DFT results

PET-MAD-S 1.6 (machine-learned potential) predicts that a neutral Ti vacancy (site 1 of 3) in HfTi5N6 in P-3m1 (48-atom cell, from the pure elements) has a formation energy E_f of 3.42 eV.
PBE gives the (11-20) surface of Li2Zn2PAs in R3m (4.1 Å film) a mean nearest-neighbor separation of 2.428 Å, a film thickness t from the outermost nuclear positions of 2.609 Å and a minimum interatomic distance of 2.337 Å.
PET-MAD-S 1.6 (machine-learned potential) predicts that the (001) surface of InSc2N3 in Immm, #71 (t_film = 9.6 Å) has a surface energy σ of 2.80 J/m².
PBE predicts that a cobalt atom occupying a copper lattice site in copper aluminate in I4_1/amd, #141 (1/4 substitution) has an average DOS within approximately ±0.4 eV of the Fermi level of 0.406 states/eV per atom, a degree of spin polarisation around EF of -81.56 %, a total spin moment per cell of 5.97 μB and a highest spin magnetic moment among all atomic sites of 2.795 μB.
revPBE predicts that the (001) surface of indium bismuthide in P4/nmm, #129 (t_film = 14.7 Å) (remark: doubtful: it includes the strain energy of another functional's geometry) has a surface energy σ of 0.08 J/m².
LDA predicts that NbWMo in Fmm2, #42 has an average DOS within approximately ±0.2 eV of the Fermi level of 0.484 states/eV per atom and a mean magnitude of the group velocity on the Fermi surface of 8.284 10⁵ m/s.
PET-OMat-S (machine-learned potential) predicts that La2Cu2In in P4/mbm, #127 has a V/N of 24.4 Å^3/atom. Experiment gives it a volume of 24.39 Å³/atom (diffraction).
r2SCAN gives a 2D sheet of ordered MoS1.5Se0.5 in P2/m, #10 (1 monolayer) (remark: doubtful) an IP of 5.72 eV.
PBEsol predicts that the neutral antimony self-interstitial in BaTaSbO6 in P312, #149 (cell size N_atoms = 27) (remark: doubtful: the moment doesn't fit the electron count, so bands are partly filled on this k-mesh) has a total spin moment per cell of 0.780 μB and a highest spin magnetic moment among all atomic sites of 0.174 μB.
r2SCAN predicts that Cd3ZnTe2Se2 in Amm2, #38 has a reciprocal of the direction-averaged inverse hole effective mass of 0.216 m_e and a ΔE_mix vs. Amm2 Cd3ZnTe4 and Amm2 Cd3ZnSe4 of 17.82 meV/atom.
PBEsol+D3 predicts that thallium gallium disulfide in P3m1, #156 (remark: doubtful: it includes the strain energy of another functional's geometry) has a formation enthalpy of -0.47 eV/atom.
LDA predicts that a 2D sheet of ordered Mg0.5Zn0.5Cl2 in C2/m, #12 (2 monolayers) has an effective mass of electrons of 0.42 m_e.
HSE06@PBE predicts that the (100) surface of CsAuO in Cmcm (8.7 Å film) has an IP of 3.77 eV.
PBEsol predicts that Mg2CdZn3O6 in R3 has a bulk modulus B of 126 GPa.
PBE+D4 predicts that Ga2Se2S in P1, #1 (remark: doubtful: it includes the strain energy of another functional's geometry) has a ΔE_mix vs. Cc Ga2Se3 and Cc Ga2S3 of 5.712 meV/atom.
mBJ predicts that a neutral vacant nitrogen site (next to 4 Sc and 2 Y) in YSc4N5 in I4/m, #87 (cell size N_atoms = 40) (remark: doubtful) has a total spin moment per cell of 0.010 μB and a highest spin magnetic moment among all atomic sites of 0.001 μB.
LDA predicts that the (110) surface of WAs in I41md (4.7 Å film) has a work function of 4.93 eV.
PBE gives the (10-10) surface of CuSe in P63/mmc (10.1 Å film) a mean nearest-neighbor separation of 2.552 Å, a film thickness t from the outermost nuclear positions of 8.976 Å and a minimum interatomic distance of 2.527 Å.
r2SCAN predicts that a carbon atom occupying a nitrogen lattice site in wurtzite indium nitride in P6_3mc, #186 (1/18 substitution) has a substitution energy E_sub of 3.28 eV.
PBE predicts that the (010) surface of ordered RuP0.5As0.5 in Pmc2_1, #26 (t_film = 6.5 Å) has a work function of 4.19 eV.
PBE predicts that a neutral vacant tantalum site in ZrTaC2 in R-3m, #166 (cell size N_atoms = 28) has an average DOS within approximately ±0.4 eV of the Fermi level of 0.256 states/eV per atom.
PBEsol predicts that a thin (110)-oriented layer of AuIn (approximately 8 Å thick, with Ag on the outermost Au sites) has a work function of 4.35 eV.
PBE predicts that a boron atom occupying a germanium lattice site in phenacite-type germanium nitride (1/12 substitution) has a substitution energy E_sub of 0.51 eV.
PBEsol predicts that ordered In0.25Al0.75As in Cm, #8 has a minimum interatomic distance of 2.435 Å.
PBEsol predicts that the (110) surface of PtNiGeSi in P4mm, #99 (t_film = 9.5 Å) has a work function of 4.90 eV.
vdW-DF-C09 gives the (001) surface of fcc Ir in Fm-3m (9.6 Å film) an average DOS within approximately ±0.2 eV of the Fermi level of 1.017 states/eV per atom.
MACE-MPA-0+D3(BJ) (machine-learned potential) predicts that the (110) surface of zincblende zinc oxide (t_film = 4.9 Å) has a surface energy σ of 1.28 J/m².
r²SCAN+D3(BJ) gives a sheet of WMo2S3Se3 in Cm (1 layer) a reciprocal of the direction-averaged inverse hole effective mass of 0.531 m_e.
PBE+D3(BJ) predicts that a 2D sheet of zirconium pentatelluride in Cmcm, #63 (1 monolayer) has a work function of 4.34 eV.
r²SCAN+SOC predicts that a platinum atom occupying a palladium lattice site in ThPd2Si2 in I4/mmm, #139 (1/10 substitution) has an average DOS within approximately ±0.4 eV of the Fermi level of 0.448 states/eV per atom.
r2SCAN gives the (111) surface of barium in Fm-3m, #225 (t_film = 10.7 Å) (remark: doubtful) an average DOS within approximately ±0.2 eV of the Fermi level of 1.956 states/eV per atom.
PET-OMAD-S (machine-learned potential) gives Hf2Al3 in Fdd2, #43 a V/N of 17.8 Å^3/atom.